MoWO5 (space group Amm2) by PBE -> volume 13.4 Å³ per atom
Al3As2Sb (space group P3m1), -4.5% biaxial strain in the (11-20) plane by PBE0@PBE -> theoretical band gap 1.33 eV
S4 Se1 Zn5 (space group R3m), -0.75% uniaxial strain along [11-20] by PBE -> lattice constant c 47.80 Å, density 4.268 g/cm³, mean distance to the nearest neighbour 2.366 Å, shortest distance from Zn to its first shell of neighbours 2.348 Å, longest distance from Zn to its first shell of neighbours 2.483 Å, mean transverse strain 0.215 %
O4 Pd1 Sc1 Y1 (space group I4mm) by RPBE (remark: doubtful: it includes the strain energy of another functional's geometry) -> energy of formation -2.44 eV per atom
Bi1 Sb1 Te3 (space group R3m) by r2SCAN+D3(BJ) -> volume 33.7 Å³ per atom
Hf1 Mo1 N4 Ti2 (space group P3m1), at 1.5 GPa by PBE -> lattice constant a 2.967 Å, lattice constant c 10.72 Å, density 8.660 g/cm³, mean distance to the nearest neighbour 2.147 Å, shortest distance from N to its first shell of neighbours 2.111 Å, longest distance from N to its first shell of neighbours 2.292 Å
Co1 Ir1 Si2 (space group Pmn2<sub>1</sub>) by MACE-MPA-0 (machine-learned potential) (remark: doubtful: it relaxed to a cell whose proportions differ from the given one's by over 8%) -> energy of formation -0.61 eV per atom
N8 Sn6 Sr1 (space group Imm2) by GLLB-SC -> mean electron mass 0.53 electron masses
Sr5OSe4 (space group I4/mmm) by MACE-MPA-0 (machine-learned potential) -> energy of formation -2.12 eV per atom
Ba1 Hf1 O6 Sr1 Zr1 (space group P4<sub>2</sub>/mmc) by PBEsol -> energy of formation -3.38 eV per atom
Ca2 O6 Ti1 Zr1 (space group Fm-3m) by PBE (remark: without LO-TO splitting) -> top optical phonon 859 cm⁻¹
B2 rubidium iodide by HSE06@PBE -> theoretical band gap 4.48 eV [experimental value: RbI (rocksalt, Fm-3m): band gap 6.1 eV]
rh-diindium trioxide by HSE06 -> theoretical band gap 2.75 eV [experimental value: band gap 3.0 eV (corundum type, approximate)]
AlB5N3P3 (space group Cm), -1.6% biaxial strain in the (001) plane by PBE+D3(BJ) -> volume 11.6 Å³ per atom
Al2 Ga2 La1 (space group I4/mmm) by PBE -> volume 20.6 Å³ per atom
O1 P2 Si2 (space group Cmc2<sub>1</sub>), +2% biaxial strain in the (001) plane, other dimensions held by HSE06 -> theoretical smallest direct gap 2.708 eV
Hf1 Ir2 Si4 Ti1 (space group Pm) by PET-MAD-S 1.6 (machine-learned potential) -> shear modulus (Hill average) 43.82 GPa, Young's modulus (Hill average) 117.9 GPa
Ta1 Te4 W1 (space group P-6m2) by LDA -> density of states within about 0.2 eV of the Fermi level 0.518 states/eV per atom
GeBr4 (space group P-43m), +4.5% biaxial strain in the (001) plane, other dimensions held by LAK (remark: doubtful) -> hole mass (harmonic mean over directions) 2.514 m_e
Ag1 Li2 Sn1 (space group Fm-3m) by PBEsol -> density of states within about 0.2 eV of the Fermi level 0.285 states/eV per atom, mean Fermi velocity 10.81 10⁵ m/s
beta-nickel monoaluminide, +2% uniaxial strain along [111], other dimensions held by PBE -> mean distance to the nearest neighbour 2.510 Å, shortest distance from Al to its first shell of neighbours 2.510 Å, longest distance from Al to its first shell of neighbours 2.555 Å
Ag1 B1 Ge1 (space group P6<sub>3</sub>/mmc) by MACE-MPA-0 (machine-learned potential) (remark: doubtful: it relaxed to a cell whose proportions differ from the given one's by over 8%) -> energy of formation 0.48 eV per atom
F1 Li1 Mn2 O3 (space group Pnma) by r2SCAN -> net moment 1.14 μB per atom
Mo1 N5 W4 (space group Cm), at 4 GPa by revPBE -> density of states within about 0.2 eV of the Fermi level 0.536 states/eV per atom
B3 C1 Ni1 (space group P2<sub>1</sub>/c) by PBE -> volume 7.8 Å³ per atom
Mg3Zn2O5 (space group R-3m), +1.5% uniaxial strain along [0001] by PBE -> mean electron mass 0.30 electron masses
NaCoO<sub>2</sub> (sodium cobalt oxide) (space group C2/m) by PBE -> net moment 0.50 μB per atom
HfTi2ZrO8 (space group Pmm2) by PBEsol -> energy of formation -3.35 eV per atom
Al1 Ga2 N4 Sb1 (space group P-42m) by PBEsol -> volume 12.8 Å³ per atom
B2 Fe1 Ni1 (space group P2<sub>1</sub>/m), +1.5% uniaxial strain along [100] by r2SCAN -> theoretical band gap 0.00 eV
ScB4Al3N8 (space group Pm) by PET-OMAD-S+D3(BJ) (machine-learned potential) -> bulk modulus 228 GPa
SnOS (space group P213) by PET-OMAD-S (machine-learned potential) -> shear modulus (Hill average) 26.91 GPa, Young's modulus (Hill average) 74.42 GPa, elastic constant C11 146.1 GPa, elastic constant C12 85.48 GPa, elastic constant C44 24.85 GPa, Poisson's ratio (Hill average) 0.383